| Compound | Symmetry | System | Functional | Result | experiment |
|---|---|---|---|---|---|
| sillimanite (Al2SiO5) | Pnma | -3% biaxial strain in the (100) plane | DFT-PBEsol | cell length a 7.939 Å; lattice parameter b 5.616 Å; lattice constant c 7.292 Å; volumetric mass density 3.310 g/cm³; average nearest-neighbor distance 1.671 Å; min. O–1NN distance 1.583 Å | Al2SiO5 (Pnma): a = 7.675, b = 5.775, c = 7.486 Å (diffraction, on the paper's own axes); unstrained Al2SiO5 (sillimanite, Pnma): density = 3.2 g/cm³ (approximate) |
| K<sub>4</sub>Fe<sub>2</sub>O<sub>5</sub> | #14 | - | PBE+U | cell length a 6.534 Å; lattice parameter b 6.013 Å; lattice constant c 10.09 Å; β (conventional cell) 103.1 degrees | - |
| Y<sub>2</sub>Zr<sub>2</sub>O<sub>5</sub>Se<sub>2</sub> | #139 | pressurized to 4 GPa | DFT (r2SCAN) | cell length a 3.922 Å; lattice constant c 24.22 Å; volumetric mass density 5.333 g/cm³; average nearest-neighbor distance 2.262 Å; ⟨d⟩ from the Zr site to its 5 NNs 2.031 Å | - |
| Mg<sub>3</sub>B<sub>5</sub>C | #38 | biaxial ε<sub>∥</sub> = -2.4%, (010) plane | DFT-PBE | cell length a 3.431 Å; lattice parameter b 3.022 Å; lattice constant c 15.31 Å; volumetric mass density 2.907 g/cm³; average nearest-neighbor distance 1.930 Å; min. B–1NN distance 1.627 Å | - |
| anatase-type ZrO<sub>2</sub> | #141 | - | DFT-PBEsol | cell length a 4.001 Å; lattice constant c 10.66 Å; volumetric mass density 4.796 g/cm³; average nearest-neighbor distance 2.067 Å | ZrO2 (phase not stated): density = 5850 kg/m³ |
| LaB<sub>3</sub>C<sub>3</sub> | #160 | - | DFT-PBEsol | cell length a 6.132 Å; lattice constant c 6.325 Å; volumetric mass density 5.016 g/cm³; average nearest-neighbor distance 1.680 Å | - |
| CrAu<sub>4</sub> | #87 | spin-polarized, FM | DFT-PBE | cell length a 6.523 Å; lattice constant c 4.085 Å; volumetric mass density 16.05 g/cm³; average nearest-neighbor distance 2.878 Å | - |
| AlTaO<sub>4</sub> | #115 | pressurized to 4.5 GPa | DFT-PBEsol | cell length a 3.369 Å; lattice constant c 5.050 Å; volumetric mass density 7.878 g/cm³; average nearest-neighbor distance 1.905 Å; ⟨d⟩ from the Al site to its 8 NNs 2.124 Å | AlTaO4 (alumotantite, Pbcn) at ambient pressure: density = 7.47 g/cm³ |